Simulation summary

compound & space group & system & observed & method & remark & result \\
\hline
CaMgSe$_2$ & R$\bar{3}$m, no. 166 & - & - & MGGAC & - & reciprocal of the direction-averaged inverse hole effective mass 0.500 m_0 \\
RbGeAs & P3m1, no. 156 & - & - & PET-OMat-S (machine-learned potential) & - & VRH shear modulus G 16.11 GPa; VRH-averaged elastic modulus E 40.90 GPa; C11 56.08 GPa; C12 18.07 GPa; C13 16.94 GPa; C33 49.99 GPa \\
TiPt$_4$Al & Cmmm, no. 65 & - & - & TM & doubtful: it includes the strain energy of another functional's geometry & formation energy from the elements -0.8 eV/atom \\
1T-PdSe$_2$ & P$\bar{3}$m1, no. 164 & - & PdSe2 (Pbca): volume 21.20 Å³/atom (diffraction) & sX-LDA & - & volume 18 Å³ per atom \\
SrRh$_2$Sb$_2$ & P3$_2$21, no. 154 & - & - & DFT (PBEsol) & without LO-TO splitting & top zone-centre optical mode 282 1/cm \\
Ca$_2$Ag$_3$Au & R$\bar{3}$m, no. 166 & - & - & DFT (PBEsol) & without LO-TO splitting & top zone-centre optical mode 205 1/cm \\
α-AgGaO2 & R-3m & +3% uniaxial strain along [1-100] & unstrained AgGaO2 (3-layer polytype, R-3m): band gap 2.5 eV (powder, diffuse reflectance) & BLYP & - & computed energy band gap 0.8 eV \\
Sr4ZnS5 & I4/mmm & - & - & r2SCAN meta-GGA & - & min. optical phonon freq. at Γ (imag. as negative) -170.9 1/cm; mean electronic dielectric constant ε$_∞$ 5.070; n$_∞$ (orientational average) 2.252; signed birefringence (n$_ε$ − n$_ω$) -0.027 \\